Formula, Symmetry, Case, Method, Remark, Result, expt.
ordered Ga0.5In0.5P0.75As0.25, Cmm2, P1 order, HSE06 hybrid DFT, -, lattice parameter a 8.114 Å; unit-cell parameter b 8.114 Å; c 5.712 Å; volumetric mass density 4.742 g/cm³; average nearest-neighbour interatomic distance 2.442 Å, -
TiSn3S7Se, R3m, +2% uniaxial strain along [0001], HSE06 hybrid DFT, -, lattice parameter a 7.408 Å; c 17.76 Å; volumetric mass density 4.175 g/cm³; average nearest-neighbour interatomic distance 2.514 Å; min. Sn–1NN distance 2.557 Å; longest Sn bond length in the first coordination shell 2.664 Å, -
In2BiTe, R-3m, -, r2SCAN meta-GGA, -, lattice parameter a 4.378 Å; c 21.98 Å; volumetric mass density 7.731 g/cm³; average nearest-neighbour interatomic distance 3.114 Å, -
half-Heusler UPtSn, -, -, GGA-PBEsol, -, lattice parameter a 6.568 Å; volumetric mass density 12.94 g/cm³; average nearest-neighbour interatomic distance 2.844 Å, a = 6.611 Å
GeBiSbTe4, -, sheet, HSE06 hybrid DFT, -, lattice parameter a 4.254 Å; unit-cell parameter b 7.376 Å; average nearest-neighbour interatomic distance 2.929 Å; thickness between the outermost atoms 11.24 Å; min. Bi–1NN distance 3.077 Å; longest Bi bond length in the first coordination shell 3.179 Å, -
Zr2Sn3Se10, C2/m, +0.8% uniaxial strain along [010], r²SCAN+D3(BJ), -, lattice parameter a 14.01 Å; unit-cell parameter b 3.835 Å; c 14.69 Å; volumetric mass density 5.594 g/cm³; average nearest-neighbour interatomic distance 2.684 Å; min. Zr–1NN distance 2.641 Å, -
Nb2NiPt, P2/m, +0.75% biaxial strain in the (001) plane, r2SCAN meta-GGA, -, lattice parameter a 4.963 Å; unit-cell parameter b 2.780 Å; c 8.902 Å; volumetric mass density 11.88 g/cm³; average nearest-neighbour interatomic distance 2.661 Å; min. Nb–1NN distance 2.613 Å, -
WCu5, Amm2, -4.5% biaxial strain in the (100) plane, r2SCAN meta-GGA, -, lattice parameter a 4.412 Å; unit-cell parameter b 2.406 Å; c 13.25 Å; volumetric mass density 11.84 g/cm³; average nearest-neighbour interatomic distance 2.404 Å; min. W–1NN distance 2.406 Å, -
Hf3V4N7, C2/m, -, r2SCAN meta-GGA, -, lattice parameter a 10.03 Å; unit-cell parameter b 3.037 Å; c 9.403 Å; volumetric mass density 9.736 g/cm³; average nearest-neighbour interatomic distance 2.066 Å; β angle of the conventional unit cell 93.83 °, -
ordered MgNi5As1.5P0.5, C2, -, r2SCAN meta-GGA, -, lattice parameter a 7.449 Å; unit-cell parameter b 8.961 Å; c 7.007 Å; volumetric mass density 7.174 g/cm³; average nearest-neighbour interatomic distance 2.298 Å; β angle of the conventional unit cell 118.1 °, -
COSe, R3m, -, HSE06+D3, -, lattice parameter a 6.646 Å; c 6.036 Å; volumetric mass density 2.308 g/cm³; average nearest-neighbour interatomic distance 1.340 Å; min. C–1NN distance 1.159 Å; longest C bond length in the first coordination shell 1.159 Å, -
Hg5ZnSe5Te, Pmm2, -, r2SCAN meta-GGA, -, lattice parameter a 4.349 Å; unit-cell parameter b 4.373 Å; c 18.57 Å; volumetric mass density 7.479 g/cm³; average nearest-neighbour interatomic distance 2.649 Å, -
Ca4Mg2As2BiSb, Cm, +1% uniaxial strain along [001], r2SCAN meta-GGA, -, lattice parameter a 16.57 Å; unit-cell parameter b 4.419 Å; c 7.803 Å; volumetric mass density 4.009 g/cm³; average nearest-neighbour interatomic distance 2.833 Å; min. Bi–1NN distance 2.958 Å, -
Mg3Cd2ZnTe6, P-4m2, -, HSE06 hybrid DFT, -, lattice parameter a 4.550 Å; c 19.36 Å; volumetric mass density 4.677 g/cm³; average nearest-neighbour interatomic distance 2.774 Å, -
RuGa2, Fddd, -0.5% biaxial strain in the (001) plane, HSE06 hybrid DFT, -, lattice parameter a 4.702 Å; unit-cell parameter b 8.132 Å; c 8.708 Å; volumetric mass density 9.595 g/cm³; average nearest-neighbour interatomic distance 2.559 Å; min. Ga–1NN distance 2.559 Å, "RuGa2 (orthorhombic TiSi2 type, Fddd): a = 8.19, c = 8.712 Å (ceramic, powder XRD, on the paper's own axes)"
PbCdSe2, P3m1, -, HSE06 hybrid DFT, -, lattice parameter a 4.401 Å; c 24.12 Å; volumetric mass density 5.880 g/cm³; average nearest-neighbour interatomic distance 2.763 Å; min. Cd–1NN distance 2.653 Å; longest Cd bond length in the first coordination shell 2.737 Å, -
Cu2FeSiS4, Pmn21, spins parallel, GGA-PBEsol, -, lattice parameter a 7.281 Å; unit-cell parameter b 6.287 Å; c 6.046 Å; volumetric mass density 4.071 g/cm³; average nearest-neighbour interatomic distance 2.192 Å, "Cu2FeSiS4 (Pmn21): a = 7.412, b = 6.397, c = 6.135 Å (2 K, neutron powder diffraction, on the paper's own axes); Cu2FeSiS4 (orthorhombic, Pmn21): density 3.85 g/cm³ (calculated from X-ray cell)"
YbPd2Pt, P4/mmm, +1.6% biaxial strain in the (001) plane, r2SCAN meta-GGA, -, lattice parameter a 4.169 Å; volumetric mass density 14.09 g/cm³; longest Yb bond length in the first coordination shell 2.948 Å; strain along the (001) plane normal -1.920 %, -
SrZrN2, I-42d, at 6 GPa, HSE06 hybrid DFT, -, lattice parameter a 5.815 Å; c 7.809 Å; volumetric mass density 5.203 g/cm³; average nearest-neighbour interatomic distance 2.175 Å; min. Sr–1NN distance 2.534 Å; longest Sr bond length in the first coordination shell 2.534 Å, -
InGaSe2Te, Cm, -, r²SCAN+D3(BJ), -, lattice parameter a 6.935 Å; unit-cell parameter b 4.006 Å; c 10.14 Å; volumetric mass density 5.695 g/cm³; average nearest-neighbour interatomic distance 2.590 Å; β angle of the conventional unit cell 103.3 °, -
YCuZnAl2, I4mm, -, r2SCAN meta-GGA, -, lattice parameter a 4.054 Å; c 10.70 Å; volumetric mass density 5.131 g/cm³; average nearest-neighbour interatomic distance 2.545 Å, -
CrSn2, P6222, -0.75% biaxial strain in the (0001) plane, GGA-PBEsol, -, lattice parameter a 5.196 Å; c 7.448 Å; volumetric mass density 8.278 g/cm³; average nearest-neighbour interatomic distance 2.891 Å; min. Sn–1NN distance 2.891 Å; longest Sn bond length in the first coordination shell 3.078 Å, -
Cu2ZnSnS4, Pmn21, -1.2% biaxial strain in the (010) plane, HSE06 hybrid DFT, -, lattice parameter a 7.559 Å; unit-cell parameter b 6.736 Å; c 6.254 Å; volumetric mass density 4.583 g/cm³; average nearest-neighbour interatomic distance 2.326 Å; min. Cu–1NN distance 2.306 Å, "unstrained Cu2ZnSnS4 (kesterite, I-4): density 4.56 g/cm³"
ε-TiO, -, -, r2SCAN meta-GGA, -, lattice parameter a 4.978 Å; c 2.868 Å; volumetric mass density 5.170 g/cm³; average nearest-neighbour interatomic distance 2.008 Å; min. Ti–1NN distance 1.963 Å; longest Ti bond length in the first coordination shell 2.097 Å, "a = 4.994, c = 2.877 Å (single crystal, X-ray diffraction); TiO (rock salt, Fm-3m): density 4888 kg/m³"
Cr2Co3Ir3, Fmmm, +2.25% uniaxial strain along [100], GGA-PBEsol, doubtful, lattice parameter a 7.301 Å; unit-cell parameter b 7.283 Å; c 7.300 Å; volumetric mass density 14.67 g/cm³; average nearest-neighbour interatomic distance 2.578 Å; min. Cr–1NN distance 2.578 Å, -
ScTaN2O, P4mm, at 10 GPa, HSE06 hybrid DFT, -, lattice parameter a 3.819 Å; c 4.305 Å; volumetric mass density 7.139 g/cm³; average nearest-neighbour interatomic distance 1.952 Å; mean Sc-site bond distance (CN = 4) 2.124 Å, -
ordered GaTe0.375Se0.625, P3m1, +1.5% biaxial strain in the (0001) plane, r²SCAN+D3(BJ), -, lattice parameter a 3.937 Å; c 32.50 Å; volumetric mass density 5.084 g/cm³; average nearest-neighbour interatomic distance 2.493 Å; min. Te–1NN distance 2.626 Å; longest Te bond length in the first coordination shell 2.628 Å, -
CsBe4As3, P4/mmm, -, HSE06 hybrid DFT, -, lattice parameter a 3.794 Å; c 10.40 Å; volumetric mass density 4.367 g/cm³; average nearest-neighbour interatomic distance 2.449 Å, -
CaAg6Ge2, P4/mmm, +2% biaxial strain in the (001) plane, r2SCAN meta-GGA, -, lattice parameter a 4.439 Å; c 8.863 Å; volumetric mass density 7.917 g/cm³; average nearest-neighbour interatomic distance 2.717 Å; min. Ag–1NN distance 2.626 Å; longest Ag bond length in the first coordination shell 3.221 Å, -
HfTa2Ge2, P4/mbm, -, r2SCAN meta-GGA, -, lattice parameter a 6.947 Å; c 3.539 Å; volumetric mass density 13.33 g/cm³; average nearest-neighbour interatomic distance 2.639 Å; min. Ta–1NN distance 2.656 Å; longest Ta bond length in the first coordination shell 2.737 Å, -
LaV4Cu3O12, C2/m, -, PBE+U, -, lattice parameter a 10.58 Å; unit-cell parameter b 7.461 Å; c 7.464 Å; β angle of the conventional unit cell 134.7 °, -
Sn2Pb3Si3, Amm2, -, r2SCAN meta-GGA, -, lattice parameter a 4.377 Å; unit-cell parameter b 8.954 Å; c 12.76 Å; volumetric mass density 6.264 g/cm³; average nearest-neighbour interatomic distance 2.682 Å; min. Pb–1NN distance 2.655 Å, -